Computed values

AuAg in Pm-3m by PET-MAD-S 1.6 (machine-learned potential) => V/N 18 A^3/atom
Ti4ZnRh in P4/nmm, pressurized to 16 GPa by vdW-DF-cx => density of states within about 0.4 eV of the Fermi energy 0.679 states/eV per atom
BaYAgSe3 in Cmcm, biaxially strained by +1% in the (001) plane by MACE-MPA-0 (machine-learned potential) => V/N 28 A^3/atom; vs experiment: unstrained BaYAgSe3 (Cmcm): volume = 26.36 Å³/atom (diffraction)
WNiCoCu in F-43m, on the lattice of WRhCoCu by r²SCAN (remark: doubtful) => net magnetization 0.5 μB/atom